{"formula": "ordered NbW0.5Mo0.5", "sg": "P2/m", "xc": "DFT (LDA)", "V/N [A^3/atom]": 16}
{"formula": "MoNbS4", "sg": "P-6m2", "case": "(0001) in-plane biaxial strain of +2.4%", "xc": "PBE+D3(BJ)", "V/N [A^3/atom]": 19}
{"formula": "Mn2IrPd", "sg": "C2/m", "case": "+2% biaxial strain in the (001) plane", "xc": "MACE-MPA-0 (machine-learned potential)", "V/N [A^3/atom]": 15}
{"formula": "AgCu2In", "sg": "P3m1", "xc": "PET-MAD-S 1.6 (machine-learned potential)", "V/N [A^3/atom]": 15}
{"formula": "Co2NiSi6", "sg": "I4/mmm", "xc": "DFT (r2SCAN)", "V/N [A^3/atom]": 13}
{"formula": "Ca2AlTaO6", "sg": "I4/m", "case": "at 4 GPa", "xc": "MACE-MPA-0 (machine-learned potential)", "V/N [A^3/atom]": 11}
{"formula": "PtReSe4", "sg": "P2/m", "xc": "vdW-DF2", "remark": "doubtful: it relaxed to a cell whose proportions differ from the given one's by over 8%", "V/N [A^3/atom]": 25}
{"formula": "Zr2Si (dizirconium silicide)", "sg": "I4/mcm", "case": "(001) in-plane biaxial strain of +3%", "xc": "PET-MAD-S 1.6 (machine-learned potential)", "V/N [A^3/atom]": 20, "experimental value": "unstrained Zr2Si (I4/mcm): volume 19.39 Å³/atom (diffraction)"}